{"compound": "arsenic triselenide", "space_group": "R-3m", "method": "r²SCAN+D4", "volume [A^3/atom]": 23.2, "observed": "As2Se3 (P21/c): volume 25.62 Å³/atom (diffraction)"}
{"compound": "Eu2SbI", "space_group": "R-3m", "method": "r2SCAN", "volume [A^3/atom]": 37.4}
{"compound": "CaSbO2Cl", "space_group": "P21/m", "method": "r²SCAN+rVV10", "volume [A^3/atom]": 18.7}
{"compound": "Sn3GaBa4", "space_group": "Pmm2", "method": "r²SCAN+rVV10", "volume [A^3/atom]": 38.3}
{"compound": "ordered AgGa0.5Al0.5O2", "space_group": "P-3m1", "method": "r2SCAN", "volume [A^3/atom]": 11.5}
{"compound": "beryllium diphosphide", "space_group": "I41/amd", "method": "r²SCAN+rVV10", "volume [A^3/atom]": 15.6}
{"compound": "GaHo3O6", "space_group": "Cmc21", "method": "r²SCANh", "volume [A^3/atom]": 12.9, "observed": "volume 13.25 Å³/atom (diffraction)"}
{"compound": "Sc3InO", "space_group": "Pm-3m", "method": "r²SCAN+rVV10", "volume [A^3/atom]": 17.3}
{"compound": "CaMn4O8", "space_group": "P21/c", "method": "r²SCAN+U", "volume [A^3/atom]": 10.9}
{"compound": "β-NaFeO2-type lithium indium diselenide", "method": "r²SCANh", "volume [A^3/atom]": 26.3}
{"compound": "TiScAs", "space_group": "I4/mmm", "method": "r2SCAN", "volume [A^3/atom]": 17.9}
{"compound": "strontium metavanadate", "space_group": "Pbcn", "method": "r2SCAN", "volume [A^3/atom]": 12.3, "observed": "SrV2O6 (Pnma): volume 12.49 Å³/atom (diffraction)"}